Relaxed structures from a DFT study of interstitial Ta in Sc2O3 (Ia-3)

They can include metastable forms and reference structures, such as a clean host or a free molecule. Learned potentials proposed many of the starting structures, and made any amorphous part.

A periodic cell (O48Sc32Ta, charge +2, atomic moments summing to 2.4 μB), relaxed in r2SCAN with forces of up to 0.28 eV/Å left:
81
Lattice="0 0 -9.8336 0 9.8336 0 9.8336 0 0" pbc="T T T"
Sc 0.032 0.001 -9.82
Sc 4.915 0.013 -9.796
Sc 2.472 2.835 -9.774
Sc 4.925 4.928 -9.819
Sc 0.008 4.956 -9.807
Sc 7.373 7.046 -9.78
Sc 2.47 7.743 -9.807
Sc 7.401 2.12 -9.595
O 3.533 1.306 -8.868
O 6.321 3.653 -8.855
O 1.392 6.223 -8.885
O 8.459 8.562 -8.897
O 8.947 1.369 -8.505
O 0.929 3.546 -8.536
O 5.851 6.324 -8.526
O 3.993 8.461 -8.525
O 6.205 0.955 -8.373
O 3.63 4.004 -8.427
O 8.546 5.88 -8.427
O 1.301 8.911 -8.434
Sc 4.885 2.482 -7.701
Sc 0.019 7.389 -7.715
Sc 2.109 4.94 -7.362
Sc 7.017 4.974 -7.369
Sc 2.822 9.832 -7.356
Sc 7.747 9.8 -7.354
Sc 0.045 2.46 -7.02
Sc 4.91 7.383 -7.002
O 1.3 0.939 -6.296
O 8.557 3.987 -6.347
O 3.629 5.861 -6.287
O 6.218 8.895 -6.295
O 4.003 1.394 -6.186
O 5.82 3.57 -6.217
O 0.94 6.312 -6.194
O 8.914 8.452 -6.195
O 8.445 1.285 -5.869
O 1.399 3.633 -5.851
O 6.307 6.21 -5.823
O 3.54 8.552 -5.833
Sc 7.367 2.819 -5.127
Sc 0.008 0.012 -4.901
Sc 2.458 2.104 -4.948
Sc 0.015 4.927 -4.925
Sc 4.899 4.937 -4.901
Sc 2.464 7.03 -4.913
Sc 7.392 7.726 -4.942
Sc 4.928 9.823 -4.911
O 3.478 3.644 -3.959
O 8.482 6.243 -4.006
O 1.403 8.552 -3.975
O 6.32 1.298 -3.893
O 0.974 1.407 -3.627
O 8.832 3.533 -3.613
O 3.976 6.32 -3.606
O 5.867 8.4 -3.619
O 3.611 0.907 -3.543
O 6.212 3.918 -3.51
O 1.29 5.85 -3.519
O 8.564 8.88 -3.507
Sc 4.702 2.454 -2.794
Sc 0.053 7.396 -2.811
Sc 7.734 5.151 -2.459
Sc 2.123 9.808 -2.455
Ta 7.381 2.469 -2.445
Sc 2.806 4.967 -2.434
Sc 7.033 9.621 -2.426
Sc 0.234 2.486 -2.093
Sc 4.878 7.379 -2.078
O 8.553 1.021 -1.379
O 6.2 5.894 -1.381
O 3.64 8.925 -1.368
O 5.933 1.408 -1.272
O 3.958 3.534 -1.261
O 1.322 4.036 -1.343
O 8.9 6.373 -1.27
O 0.958 8.453 -1.28
O 8.449 3.639 -0.996
O 1.454 1.293 -0.925
O 3.53 6.221 -0.912
O 6.282 8.53 -0.88

A periodic cell (O48Sc32Ta, charge +3, atomic moments summing to 1.7 μB), relaxed in r2SCAN with forces of up to 0.24 eV/Å left:
81
Lattice="0 0 -9.8336 0 9.8336 0 9.8336 0 0" pbc="T T T"
Sc 0.054 4.89 -9.831
O 6.281 3.624 -8.956
O 3.529 1.292 -8.918
O 1.463 6.193 -8.887
O 8.334 8.559 -8.809
O 8.892 1.445 -8.556
O 5.957 6.42 -8.573
O 3.944 8.438 -8.572
O 6.195 0.975 -8.453
O 0.966 3.513 -8.537
O 3.648 4.003 -8.468
O 1.295 8.939 -8.484
O 8.577 5.938 -8.327
Sc 4.872 2.454 -7.751
Sc 0.268 7.383 -7.712
Sc 2.798 0.041 -7.401
Sc 7.716 0.251 -7.366
Sc 7.053 4.648 -7.398
Sc 2.136 4.861 -7.364
Ta 7.386 7.366 -7.382
Sc 4.666 7.349 -7.051
Sc 0.063 2.446 -7.012
O 6.193 8.795 -6.436
O 1.285 0.896 -6.296
O 8.574 3.924 -6.31
O 3.641 5.793 -6.279
O 3.969 1.387 -6.228
O 5.879 3.454 -6.207
O 0.992 6.295 -6.191
O 8.813 8.314 -6.19
O 6.436 6.175 -5.955
O 3.472 8.542 -5.878
O 8.488 1.275 -5.808
O 1.408 3.608 -5.847
Sc 4.881 0.01 -4.933
Sc 2.461 2.09 -4.912
Sc 7.403 2.78 -4.876
Sc 0.027 4.889 -4.905
Sc 4.936 4.864 -4.907
Sc 2.471 6.997 -4.87
Sc 0.028 9.815 -4.876
Sc 7.368 7.697 -4.666
O 6.3 1.268 -4.019
O 3.552 3.613 -3.998
O 1.405 8.52 -3.966
O 8.454 6.176 -3.941
O 0.936 1.366 -3.627
O 8.919 3.509 -3.624
O 4.02 6.281 -3.646
O 5.811 8.47 -3.64
O 3.631 0.918 -3.549
O 6.23 3.952 -3.529
O 1.309 5.831 -3.526
O 8.558 8.87 -3.469
Sc 4.918 2.444 -2.826
Sc 0.055 7.347 -2.795
Sc 2.108 0.002 -2.46
Sc 7.015 0.047 -2.47
Sc 2.826 4.896 -2.472
Sc 7.755 4.854 -2.461
Sc 0.019 2.456 -2.105
Sc 4.88 7.386 -2.135
O 6.211 5.862 -1.46
O 8.539 0.948 -1.401
O 1.304 3.981 -1.382
O 3.627 8.902 -1.405
O 5.85 1.39 -1.306
O 4.001 3.535 -1.303
O 8.956 6.265 -1.289
O 0.916 8.451 -1.284
O 3.532 6.212 -0.965
O 6.315 8.558 -0.99
O 1.384 1.286 -0.934
O 8.469 3.631 -0.912
Sc 7.401 7.037 -0.264
Sc 7.368 2.119 -0.053
Sc 4.909 4.918 -0.051
Sc 2.465 7.736 -0.061
Sc 0.002 0.036 -0.025
Sc 4.909 0.01 -0.025
Sc 2.473 2.809 -0.019

A periodic cell (O48Sc32Ta, charge +2, atomic moments summing to 2.4 μB), relaxed in r2SCAN with forces of up to 0.28 eV/Å left:
81
Lattice="0 0 -9.8336 0 9.8336 0 9.8336 0 0" pbc="T T T"
O 3.533 1.285 -8.915
O 6.284 3.593 -8.946
O 1.456 6.193 -8.897
O 8.448 8.537 -8.831
O 8.902 1.438 -8.557
O 5.935 6.303 -8.552
O 3.96 8.431 -8.564
O 0.96 3.517 -8.545
O 3.643 3.987 -8.46
O 1.324 8.93 -8.481
O 6.201 0.958 -8.446
O 8.555 5.915 -8.444
Sc 4.88 2.443 -7.747
Sc 0.232 7.383 -7.732
Sc 2.808 0.033 -7.392
Sc 7.736 0.217 -7.367
Sc 7.033 4.683 -7.398
Sc 2.127 4.869 -7.371
Ta 7.386 7.366 -7.383
Sc 0.055 2.458 -7.016
Sc 4.702 7.35 -7.031
O 1.291 0.912 -6.304
O 8.567 3.942 -6.317
O 3.612 5.803 -6.283
O 6.214 8.817 -6.32
O 3.976 1.384 -6.218
O 5.869 3.461 -6.205
O 0.975 6.304 -6.198
O 8.834 8.431 -6.211
O 1.403 3.615 -5.85
O 6.322 6.196 -5.933
O 3.48 8.543 -5.867
O 8.485 1.305 -5.818
Sc 4.902 0 -4.926
Sc 2.464 2.094 -4.911
Sc 7.396 2.79 -4.883
Sc 0.009 4.908 -4.923
Sc 4.929 4.884 -4.917
Sc 2.461 7.001 -4.878
Sc 0.018 9.823 -4.897
Sc 7.369 7.718 -4.701
O 6.309 1.273 -4.003
O 3.543 3.615 -3.992
O 8.447 6.184 -3.958
O 1.402 8.529 -3.973
O 0.941 1.376 -3.63
O 8.917 3.515 -3.63
O 4.006 6.289 -3.64
O 5.821 8.467 -3.61
O 3.633 0.925 -3.54
O 6.221 3.958 -3.531
O 1.303 5.834 -3.531
O 8.559 8.881 -3.476
Sc 4.916 2.447 -2.822
Sc 0.049 7.355 -2.805
Sc 2.111 0.004 -2.464
Sc 7.019 0.038 -2.458
Sc 2.822 4.895 -2.468
Sc 7.751 4.863 -2.472
Sc 0.02 2.453 -2.109
Sc 4.888 7.378 -2.125
O 6.208 5.851 -1.453
O 8.548 0.941 -1.398
O 1.302 3.975 -1.39
O 3.633 8.899 -1.401
O 5.853 1.385 -1.299
O 3.994 3.525 -1.3
O 8.948 6.268 -1.32
O 0.931 8.443 -1.289
O 3.534 6.203 -0.958
O 6.322 8.55 -0.973
O 1.393 1.284 -0.94
O 8.46 3.626 -0.927
Sc 7.4 7.016 -0.229
Sc 2.477 7.733 -0.052
Sc 0.008 0.015 -0.015
Sc 7.375 2.108 -0.046
Sc 2.469 2.805 -0.02
Sc 0.033 4.9 -0.005
Sc 4.918 4.91 -0.03
Sc 4.926 9.825 -0.008

A periodic cell (O96Sc64Ta, charge +3, atomic moments summing to 1.7 μB), relaxed in r2SCAN with forces of up to 0.13 eV/Å left:
161
Lattice="-9.8336 -9.8336 0 -9.8336 0 -9.8336 0 -9.8336 -9.8336" pbc="T T T"
O -11.29 -11.17 -18.69
Ta -18.512 -18.459 -18.519
O -13.816 -13.364 -18.376
O -16.039 -15.682 -18.307
Sc -12.644 -14.763 -17.209
Sc -11.969 -9.844 -17.191
Sc -14.757 -12.292 -16.868
Sc -10.033 -7.169 -16.658
O -8.545 -8.844 -16.425
O -16.045 -13.829 -16.16
O -13.459 -10.775 -16.153
O -13.836 -16.158 -16.05
O -10.765 -11.211 -16.053
O -15.675 -18.333 -16.04
O -18.334 -16.03 -15.676
O -13.361 -13.468 -15.699
O -11.241 -8.508 -15.685
Sc -12.297 -16.863 -14.768
Sc -14.742 -14.742 -14.751
Sc -17.199 -12.639 -14.766
Sc -12.302 -11.953 -14.757
Sc -7.349 -7.71 -14.764
Sc -9.861 -9.859 -14.745
O -8.45 -11.121 -13.859
O -13.362 -18.374 -13.818
O -16.158 -16.045 -13.846
O -11.231 -13.46 -13.819
O -13.363 -8.553 -13.816
O -8.889 -8.436 -13.552
O -10.781 -16.143 -13.475
O -15.691 -13.362 -13.475
O -13.806 -11.234 -13.471
O -10.78 -6.307 -13.464
O -13.47 -15.693 -13.369
O -18.371 -13.809 -13.362
O -8.553 -13.817 -13.364
O -11.116 -10.758 -13.382
O -6.211 -8.891 -13.373
Sc -14.763 -17.203 -12.651
Sc -9.835 -12.295 -12.657
Sc -16.859 -14.759 -12.3
Sc -11.957 -14.742 -12.314
Sc -12.648 -9.837 -12.299
Sc -7.723 -9.842 -12.311
Sc -2.855 -9.835 -12.326
Sc -11.946 -4.919 -12.281
Sc -9.858 -17.183 -11.991
Sc -14.742 -12.304 -11.961
Sc -9.838 -7.381 -11.964
Sc -4.922 -12.291 -11.942
O -11.182 -18.683 -11.297
O -8.531 -15.691 -11.25
O -13.462 -13.812 -11.237
O -18.673 -11.317 -11.19
O -16.039 -10.77 -11.225
O -6.206 -10.777 -11.238
O -11.133 -8.895 -11.245
O -8.551 -5.859 -11.246
O -10.764 -13.368 -11.126
O -8.895 -11.237 -11.146
O -13.84 -8.454 -11.126
O -4.003 -8.436 -11.129
O -5.864 -6.31 -11.142
O -10.774 -3.498 -11.117
O -11.225 -16.04 -10.784
O -16.138 -13.469 -10.786
O -6.314 -13.467 -10.777
O -13.367 -11.122 -10.77
O -3.502 -11.117 -10.772
O -8.447 -8.556 -10.814
O -11.229 -6.205 -10.778
Sc -7.234 -16.666 -9.973
Sc -9.867 -14.735 -9.867
Sc -17.175 -11.976 -9.857
Sc -14.739 -9.855 -9.863
Sc -2.513 -7.705 -9.869
Sc -7.385 -7.038 -9.852
Sc -4.928 -4.93 -9.851
Sc -12.296 -12.649 -9.841
Sc -7.385 -11.957 -9.845
Sc -9.842 -9.843 -9.849
Sc -4.929 -9.843 -9.835
Sc -12.3 -7.726 -9.847
Sc -9.829 -4.925 -9.847
Sc -12.327 -2.852 -9.833
O -8.442 -13.534 -8.894
O -11.236 -11.138 -8.9
O -16.345 -8.588 -8.855
O -6.317 -8.557 -8.905
O -13.366 -6.212 -8.896
O -3.532 -6.21 -8.908
O -8.448 -3.602 -8.89
O -13.814 -13.367 -8.555
O -5.862 -11.24 -8.558
O -10.799 -8.452 -8.562
O -8.9 -6.315 -8.563
O -8.901 -16.35 -8.54
O -11.126 -13.849 -8.453
O -15.662 -11.264 -8.525
O -8.556 -10.804 -8.456
O -3.602 -8.886 -8.457
O -0.877 -8.443 -8.547
O -6.212 -5.861 -8.459
O -8.521 -0.869 -8.503
O -13.526 -8.893 -8.443
O -11.12 -3.992 -8.437
Sc -9.844 -12.303 -7.728
Sc -14.749 -7.363 -7.715
Sc -4.938 -7.383 -7.734
Sc -9.852 -2.501 -7.717
Sc -7.714 -14.741 -7.351
Sc -11.956 -9.842 -7.388
Sc -7.04 -9.844 -7.39
Sc -7.729 -4.937 -7.388
Sc -2.858 -4.903 -7.393
Sc -16.648 -10.022 -7.235
Sc -9.845 -7.385 -7.045
Sc -4.87 -2.524 -7.001
O -13.463 -10.78 -6.312
O -8.558 -8.9 -6.321
O -11.134 -5.864 -6.316
O -6.213 -4.001 -6.314
O -8.892 -13.361 -6.208
O -10.778 -11.234 -6.207
O -5.861 -8.453 -6.218
O -3.999 -6.317 -6.214
O -1.375 -5.73 -6.223
O -8.903 -3.527 -6.214
O -6.305 -11.132 -5.87
O -11.241 -8.552 -5.867
O -8.453 -6.211 -5.867
O -3.524 -3.636 -5.845
O -6.24 -1.365 -5.761
Sc -12.287 -11.941 -4.921
Sc -9.844 -9.83 -4.933
Sc -4.926 -9.843 -4.933
Sc -7.382 -7.731 -4.942
Sc -2.527 -6.999 -4.865
Sc -9.844 -4.926 -4.937
Sc -4.932 -4.931 -4.924
Sc -0.006 -4.86 -4.862
Sc -7.388 -2.855 -4.906
Sc -4.873 -0.009 -4.873
O -8.437 -11.121 -4.008
O -6.319 -6.216 -3.995
O -1.408 -3.622 -3.966
O -8.887 -8.451 -3.61
O -5.85 -3.529 -3.63
O -3.972 -1.406 -3.625
O -11.116 -10.768 -3.502
O -6.209 -8.91 -3.54
O -3.639 -5.849 -3.518
Sc -9.836 -12.323 -2.858
Sc -4.917 -7.392 -2.841
Sc -7.707 -9.864 -2.517
Sc -7.006 -4.887 -2.507
O -5.752 -6.247 -1.357
O -3.627 -3.972 -1.4
O -8.497 -8.587 -0.881
Sc -0.325 -0.352 -0.358
Sc -4.879 -4.882 -0.008

A periodic cell (O96Sc64Ta, charge +1), relaxed in r2SCAN with forces of up to 0.11 eV/Å left:
161
Lattice="-9.8336 -9.8336 0 -9.8336 0 -9.8336 0 -9.8336 -9.8336" pbc="T T T"
O -11.26 -11.108 -18.678
O -13.762 -13.324 -18.394
O -16.037 -15.671 -18.278
Sc -12.65 -14.942 -17.235
Ta -12.293 -12.293 -17.211
Sc -11.933 -9.641 -17.182
Sc -14.943 -12.319 -16.85
Sc -9.806 -7.352 -16.845
O -13.477 -10.825 -16.178
O -16.076 -13.86 -16.103
O -8.548 -8.912 -16.14
O -15.698 -18.278 -16.04
O -13.819 -16.204 -16.028
O -10.824 -11.261 -16.024
O -18.272 -16.045 -15.679
O -13.324 -13.476 -15.74
O -11.186 -8.508 -15.641
Sc -12.281 -16.88 -14.73
Sc -14.741 -14.768 -14.747
Sc -17.232 -12.656 -14.723
Sc -9.83 -9.844 -14.733
Sc -7.378 -7.736 -14.746
Sc -12.319 -11.933 -14.557
O -13.363 -18.381 -13.816
O -16.136 -16.043 -13.816
O -11.222 -13.472 -13.787
O -8.441 -11.132 -13.81
O -13.361 -8.548 -13.829
O -10.764 -16.146 -13.459
O -15.673 -13.361 -13.464
O -8.901 -8.449 -13.458
O -10.762 -6.312 -13.456
O -13.453 -15.691 -13.357
O -18.374 -13.823 -13.355
O -8.543 -13.821 -13.354
O -13.861 -11.186 -13.425
O -6.209 -8.896 -13.358
O -11.11 -10.764 -13.297
Sc -14.753 -17.21 -12.647
Sc -9.814 -12.303 -12.621
Sc -16.848 -14.754 -12.294
Sc -11.936 -14.762 -12.274
Sc -12.656 -9.806 -12.269
Sc -7.73 -9.831 -12.291
Sc -2.814 -9.822 -12.311
Sc -11.928 -4.945 -12.315
Sc -4.937 -12.281 -11.963
Sc -9.83 -17.208 -11.937
Sc -14.763 -12.291 -11.924
Sc -9.829 -7.373 -11.932
O -11.131 -18.727 -11.227
O -8.541 -15.689 -11.226
O -13.457 -13.806 -11.233
O -16.044 -10.762 -11.228
O -6.208 -10.764 -11.228
O -11.123 -8.885 -11.222
O -8.54 -5.851 -11.219
O -10.724 -3.564 -11.158
O -10.766 -13.359 -11.112
O -18.746 -11.224 -11.12
O -8.899 -11.221 -11.119
O -13.821 -8.44 -11.128
O -3.986 -8.439 -11.125
O -5.853 -6.31 -11.125
O -11.221 -16.036 -10.769
O -16.139 -13.46 -10.781
O -6.311 -13.453 -10.773
O -13.357 -11.119 -10.766
O -3.528 -11.113 -10.797
O -8.44 -8.542 -10.771
O -11.223 -6.203 -10.755
Sc -12.266 -2.817 -10.025
Sc -17.186 -11.928 -9.861
Sc -2.47 -7.704 -9.854
Sc -9.843 -19.649 -9.837
Sc -7.373 -16.849 -9.837
Sc -14.746 -14.746 -9.838
Sc -9.83 -14.746 -9.828
Sc -12.289 -12.639 -9.828
Sc -7.394 -11.937 -9.845
Sc -14.747 -9.837 -9.83
Sc -9.839 -9.83 -9.829
Sc -4.926 -9.825 -9.842
Sc -12.293 -7.743 -9.846
Sc -7.374 -7.021 -9.838
Sc -9.815 -4.921 -9.824
O -8.435 -13.457 -8.888
O -11.23 -11.118 -8.894
O -16.146 -8.539 -8.904
O -6.313 -8.543 -8.902
O -13.398 -6.242 -8.943
O -3.526 -6.197 -8.902
O -8.381 -3.641 -8.903
O -5.881 -11.222 -8.554
O -0.932 -8.38 -8.557
O -8.886 -16.14 -8.544
O -13.813 -13.355 -8.549
O -15.684 -11.226 -8.548
O -10.779 -8.434 -8.539
O -8.894 -6.312 -8.537
O -8.509 -0.891 -8.481
O -11.119 -13.81 -8.439
O -8.555 -10.766 -8.442
O -13.466 -8.901 -8.44
O -3.638 -8.871 -8.445
O -6.203 -5.852 -8.446
O -11.107 -3.928 -8.408
Sc -9.839 -12.289 -7.722
Sc -14.779 -7.398 -7.739
Sc -4.929 -7.358 -7.731
Sc -9.642 -2.432 -7.734
Sc -7.743 -14.763 -7.375
Sc -16.842 -9.821 -7.376
Sc -11.946 -9.838 -7.372
Sc -7.047 -9.814 -7.386
Sc -7.705 -4.937 -7.364
Sc -2.807 -4.912 -7.379
Sc -9.822 -7.393 -7.019
Sc -4.913 -2.462 -7.028
O -13.466 -10.773 -6.311
O -8.548 -8.899 -6.304
O -11.113 -5.879 -6.305
O -1.286 -5.849 -6.31
O -6.197 -3.984 -6.307
O -8.902 -13.357 -6.202
O -10.773 -11.228 -6.2
O -5.856 -8.44 -6.214
O -3.972 -6.316 -6.211
O -8.871 -3.529 -6.196
O -3.522 -3.633 -5.856
O -6.317 -1.294 -5.861
O -6.37 -11.111 -5.847
O -11.224 -8.554 -5.849
O -8.438 -6.209 -5.847
Sc -9.837 -14.747 -4.92
Sc -12.296 -11.945 -4.922
Sc -9.839 -9.839 -4.913
Sc -4.934 -9.83 -4.927
Sc -7.376 -7.73 -4.913
Sc -2.458 -7.008 -4.904
Sc -9.824 -4.926 -4.907
Sc -4.912 -4.921 -4.922
Sc -7.357 -2.814 -4.905
Sc -4.921 -0.005 -4.922
O -8.446 -11.124 -3.969
O -6.31 -6.209 -3.978
O -1.394 -3.632 -3.984
O -8.896 -8.442 -3.625
O -5.853 -3.53 -3.63
O -3.986 -1.392 -3.638
O -11.128 -10.779 -3.517
O -6.21 -8.901 -3.532
O -3.627 -5.866 -3.528
Sc -9.821 -12.293 -2.826
Sc -4.92 -7.379 -2.819
Sc -7.735 -9.831 -2.456
Sc -7.02 -4.921 -2.459
O -3.64 -3.986 -1.453
O -5.849 -6.302 -1.292
O -8.448 -8.542 -0.934
Sc -4.921 -4.907 -0.018

A periodic cell (O96Sc64Ta, charge -1), relaxed in r2SCAN with forces of up to 0.16 eV/Å left:
161
Lattice="-9.8336 -9.8336 0 -9.8336 0 -9.8336 0 -9.8336 -9.8336" pbc="T T T"
Sc -9.835 -9.841 -19.654
O -11.155 -11.136 -18.712
O -13.795 -13.428 -18.365
O -16.043 -15.689 -18.274
Sc -12.636 -14.883 -17.19
Ta -12.289 -12.295 -17.206
Sc -11.948 -9.697 -17.228
Sc -14.886 -12.272 -16.865
Sc -9.825 -7.361 -16.851
O -16.098 -13.846 -16.117
O -10.787 -11.153 -16.053
O -13.447 -10.788 -16.072
O -8.541 -8.892 -16.145
O -15.693 -18.276 -16.038
O -13.824 -16.197 -16.013
O -18.279 -16.039 -15.686
O -13.43 -13.447 -15.704
O -11.2 -8.485 -15.653
Sc -14.749 -14.741 -14.764
Sc -9.86 -14.723 -14.777
Sc -14.741 -9.846 -14.754
Sc -9.846 -9.834 -14.76
Sc -12.285 -16.876 -14.729
Sc -17.222 -12.649 -14.742
Sc -7.378 -7.725 -14.748
Sc -12.273 -11.947 -14.617
O -13.365 -18.382 -13.816
O -16.149 -16.04 -13.807
O -8.429 -11.122 -13.806
O -13.356 -8.54 -13.81
O -11.215 -13.478 -13.748
O -10.767 -16.145 -13.457
O -15.692 -13.355 -13.457
O -8.891 -8.434 -13.461
O -10.768 -6.304 -13.461
O -18.378 -13.816 -13.362
O -8.54 -13.817 -13.354
O -13.848 -11.2 -13.403
O -6.208 -8.897 -13.361
O -13.461 -15.695 -13.347
O -11.095 -10.758 -13.302
Sc -14.757 -17.207 -12.645
Sc -9.812 -12.298 -12.624
Sc -16.858 -14.752 -12.295
Sc -11.937 -14.762 -12.277
Sc -12.65 -9.824 -12.28
Sc -7.728 -9.826 -12.293
Sc -2.812 -9.82 -12.308
Sc -11.933 -4.924 -12.305
Sc -4.938 -12.284 -11.96
Sc -9.825 -17.209 -11.94
Sc -14.755 -12.29 -11.93
Sc -9.83 -7.372 -11.942
O -11.122 -18.721 -11.238
O -8.542 -15.686 -11.223
O -13.456 -13.809 -11.226
O -16.039 -10.767 -11.222
O -6.21 -10.766 -11.23
O -11.121 -8.889 -11.223
O -8.542 -5.86 -11.233
O -10.735 -3.55 -11.181
O -10.76 -13.354 -11.101
O -18.726 -11.227 -11.127
O -8.899 -11.218 -11.118
O -13.815 -8.445 -11.124
O -3.982 -8.437 -11.128
O -5.851 -6.305 -11.124
O -11.218 -16.034 -10.769
O -16.14 -13.461 -10.777
O -6.321 -13.46 -10.778
O -13.354 -11.121 -10.754
O -3.534 -11.104 -10.837
O -8.444 -8.543 -10.769
O -11.227 -6.209 -10.775
Sc -12.31 -2.801 -9.969
Sc -2.465 -7.706 -9.856
Sc -7.372 -16.857 -9.837
Sc -14.75 -14.743 -9.839
Sc -9.829 -14.749 -9.828
Sc -12.288 -12.642 -9.831
Sc -17.196 -11.933 -9.842
Sc -7.391 -11.937 -9.847
Sc -4.89 -9.859 -9.808
Sc -14.747 -9.836 -9.83
Sc -9.84 -9.828 -9.833
Sc -12.293 -7.737 -9.839
Sc -7.376 -7.022 -9.842
Sc -14.737 -4.914 -9.825
Sc -9.842 -4.904 -9.832
O -8.443 -13.456 -8.893
O -11.232 -11.12 -8.894
O -16.139 -8.543 -8.898
O -6.314 -8.539 -8.899
O -13.383 -6.263 -8.93
O -3.522 -6.183 -8.908
O -8.386 -3.654 -8.908
O -5.92 -11.214 -8.562
O -0.925 -8.383 -8.572
O -8.89 -16.14 -8.546
O -13.812 -13.352 -8.546
O -15.671 -11.228 -8.545
O -3.646 -8.829 -8.452
O -10.775 -8.44 -8.539
O -8.889 -6.322 -8.546
O -11.136 -3.962 -8.514
O -8.487 -0.903 -8.466
O -11.122 -13.809 -8.437
O -8.567 -10.76 -8.439
O -13.463 -8.913 -8.438
O -6.201 -5.851 -8.449
Sc -9.837 -12.287 -7.726
Sc -14.759 -7.387 -7.733
Sc -4.93 -7.359 -7.729
Sc -9.7 -2.476 -7.719
Sc -7.738 -14.754 -7.375
Sc -16.846 -9.828 -7.376
Sc -11.942 -9.834 -7.372
Sc -7.044 -9.811 -7.382
Sc -7.707 -4.938 -7.368
Sc -2.81 -4.913 -7.38
Sc -9.821 -7.389 -7.021
Sc -4.915 -2.461 -7.025
O -13.463 -10.773 -6.314
O -8.55 -8.897 -6.302
O -11.105 -5.918 -6.299
O -1.288 -5.835 -6.313
O -6.185 -3.988 -6.311
O -8.914 -13.354 -6.205
O -10.773 -11.23 -6.204
O -5.861 -8.427 -6.205
O -3.976 -6.308 -6.212
O -8.832 -3.535 -6.189
O -8.437 -6.209 -5.851
O -3.519 -3.628 -5.857
O -6.309 -1.294 -5.857
O -6.366 -11.094 -5.842
O -11.228 -8.565 -5.844
Sc -9.837 -14.746 -4.921
Sc -12.296 -11.94 -4.919
Sc -9.834 -9.839 -4.912
Sc -7.374 -7.727 -4.91
Sc -2.458 -7.012 -4.913
Sc -4.91 -4.921 -4.917
Sc -7.36 -2.812 -4.904
Sc -4.922 0 -4.923
O -8.445 -11.121 -3.974
O -6.306 -6.207 -3.981
O -1.396 -3.628 -3.997
O -8.899 -8.444 -3.627
O -5.852 -3.531 -3.632
O -3.991 -1.394 -3.65
O -11.128 -10.773 -3.525
O -6.207 -8.89 -3.519
O -3.628 -5.86 -3.528
Sc -9.829 -12.292 -2.821
Sc -4.919 -7.378 -2.81
Sc -7.725 -9.83 -2.456
Sc -7.022 -4.924 -2.457
O -3.655 -3.991 -1.449
O -5.858 -6.315 -1.29
O -8.434 -8.543 -0.944
